First-principles data

crystal, space group, method, ΔH_f [eV/atom], experiment
hafnium boride Hf₂B₃, #63, r²SCAN, -0.96, -
intermetallic CaAl₃, #194, r²SCAN, -0.20, -
Zn24TaV15O64, Cm, r²SCAN, -2.16, -
aluminium nitride, #216, r²SCAN, -1.61, AlN (P63mc): formation enthalpy -311.1 kJ/mol (high-temperature oxide melt drop solution calorimetry)
CuAu II, -, revTPSS, -0.04, "CuAu (CuAu I, P4/mmm): formation enthalpy -17.9 kJ/mol (298 K)"
intermetallic Sc₅Ni₂Ga₅, #12, r²SCAN, -0.65, -
La8Zn7C8Sb, Cm, r²SCAN, -0.41, -
silver niobium sulfide AgNb₄S₈, #160, r2SCAN+rVV10, -1.14, -
niobium molybdenum oxide Nb₂MoO₆, #136, r2SCAN+rVV10, -2.60, -
intermetallic ThCu₂Al₃, #191, r²SCAN, -0.46, -
PaFeAl, P-62m, r²SCAN, -0.23, -
disilver selenide, #62, r2SCAN+rVV10, -0.11, "Ag2Se (P212121): formation enthalpy -9 kcal/mol, or -0.13 eV/atom (298 K)"
TmCl₂F, #71, r2SCAN+rVV10, -3.30, -
niobium vanadium oxide NbV₃O₈, #38, r2SCAN+U, -2.64, -
MoP, P-6m2, r²SCAN, -0.71, -
K2HgGeS4, I-42m, r2SCAN+rVV10, -0.89, -
sodium hafnium nitride NaHf₄N₅, #71, r²SCAN, -1.76, -
Hg4CdS5, P3m1, HSE06+D3, -0.34, -
barium titanium oxide Ba₃Ti₃O₈, #12, r2SCAN+rVV10, -3.31, -
zinc zirconium nitride ZnZr₆N₄, #194, r²SCAN, -1.42, -
BBN, #36, r²SCAN, -2.48, -
B20 rhodium monosilicide, -, r²SCAN, -0.81, "formation enthalpy -122.17 kJ/mol, or -0.63312 eV/atom"
intermetallic La₁₀Cu₂Sn₃Bi₃, #189, r2SCAN+rVV10, -0.83, -
ThAg8Al4, I4/mmm, r²SCAN, -0.18, -
iron niobium selenide FeNb₄Se₈, #194, r2SCAN+rVV10, -0.97, -
Er₂TeS₂, #62, r2SCAN+rVV10, -2.09, -
silver scandium selenide AgScSe₂, #164, HSE06, -1.28, -
intermetallic Mg₂HfIr₃, #65, r²SCAN, -0.74, -
intermetallic Ni₅Pt, #65, r²SCAN, -0.05, -
intermetallic KGa₃, #119, r2SCAN+rVV10, -0.23, -
barium nickel tungstate, #225, r²SCAN, -2.62, -
Cu₂₄PtTi₃Mo₄Se₃₂, #8, r²SCAN, -0.46, -